PBEsol predicts that monoclinic ordered Cd0.25Zn0.5Hg0.25Se0.25Te0.75 (Cm) (biaxially strained by +1% in the (001) plane) has a volume per atom of 29.7 A^3/atom. PBEsol predicts that cubic Rb2SBr6 (Fm-3m) has a Poisson's ratio (Voigt–Reuss–Hill average) of 0.277, a speed of sound (longitudinal, polycrystalline) of 2.423 km/s, a polycrystalline transverse sound velocity of 1.347 km/s and a Debye temperature ΘD from the average sound velocity of 142.8 K. SG4 predicts that Cr3Si-type Ta3Pt has a density of states N(E) averaged over approximately EF ± 0.4 eV of 0.994 states/eV per atom and a frequency of the highest optical mode at Γ in the computed cell of 237.7 cm-1. PBEsol gives tetragonal V-Al compound V3Al (P4/mmm) (biaxially strained by -1.6% in the (100) plane) (remark: without LO-TO splitting) a highest optical phonon frequency at Γ of 344 cm-1. r2SCAN predicts that tetragonal sodium calcium aluminum sulfide (NaCa2AlS4) (I-42m) has a static dielectric constant of 8.1. PBEsol gives trigonal ordered Ba0.25Sr1.75Au (P3m1) a density of states N(E) averaged over approximately EF ± 0.4 eV of 0.756 states/eV per atom, a modulus of rigidity (Hill average) of 5.93 GPa, an isotropic Young's modulus in the Voigt–Reuss–Hill (VRH) scheme of 15.88 GPa, a frequency of the highest optical mode at Γ in the computed cell of 112.9 cm-1, a Ba2Au–Sr2Au mixing energy (P-3m1 endmembers as reference) of 0.936 meV/atom and a Poisson's ratio (Voigt–Reuss–Hill average) of 0.339. PBEsol gives trigonal gallium aluminum nitride (GaAl2N3) (P-3m1) (remark: doubtful: two programs disagree under PBEsol) a lattice contribution to the thermal conductivity normal to the c axis at 300 K of 20.90 W/(m K). HISS predicts that rhombohedral Al5PBi2Sb2 (R3m) (biaxially strained by +1.6% in the (0001) plane) has a volume per atom of 28.8 A^3/atom. r2SCAN+rVV10 gives trigonal ordered TiS0.5Se0.5Te (P3m1) (biaxially strained by -1.2% in the (0001) plane) (remark: without LO-TO splitting) a highest optical phonon frequency at Γ of 351 cm-1. HSE06 predicts that orthorhombic indium gallium phosphide (InGa6P7) (Imm2) has a calculated bandgap of 2.15 eV. PBEsol gives cubic SrPbAlTaO6 (F-43m) a modulus of rigidity (Hill average) of 105.7 GPa, an isotropic Young's modulus in the Voigt–Reuss–Hill (VRH) scheme of 266.6 GPa, a frequency of the highest optical mode at Γ in the computed cell of 841.6 cm-1, a Poisson's ratio (Voigt–Reuss–Hill average) of 0.261, a speed of sound (longitudinal, polycrystalline) of 6.253 km/s and a polycrystalline transverse sound velocity of 3.554 km/s. PBEsol predicts that rhombohedral strontium platinum selenide (Sr2PtSe) (R-3m) has a C13 of 36.31 GPa, a C33 of 71.04 GPa, a C44 of 35.77 GPa, a Poisson's ratio (Voigt–Reuss–Hill average) of 0.277, a speed of sound (longitudinal, polycrystalline) of 3.516 km/s and a polycrystalline transverse sound velocity of 1.953 km/s. HISS gives trigonal Nb-Co-Cu compound Nb3Co2Cu (P-3m1) (under uniaxial strain of +1% in the [11-20] direction) a density of states N(E) averaged over approximately EF ± 0.2 eV of 0.493 states/eV per atom, an E_strained − E_unstrained of 1.194 meV/atom and a uniaxial stress (tension positive) of 2.715 GPa. rSCAN predicts that cubic Y-Zn-Al compound Y2ZnAl (Fm-3m) has a volume per atom of 23.1 A^3/atom. PBEsol gives tetragonal barium zirconium oxide (I4/mcm) (remark: without LO-TO splitting) a highest optical phonon frequency at Γ of 788 cm-1. As measured, BaZrO3 (cubic perovskite, Pm-3m) has a highest zone-centre phonon of 516 cm⁻¹ (single crystal, infrared reflectivity with Kramers-Kronig analysis). r2SCAN predicts that RbHS (P21/m) (-1.5% biaxial strain in the (010) plane) has a minimum optical phonon frequency ω_min at the Γ point (imaginary modes negative) of 35.35 cm-1, a mean high-frequency relative permittivity of 2.672 and a zero-frequency electronic refractive index (directional average) of 1.635.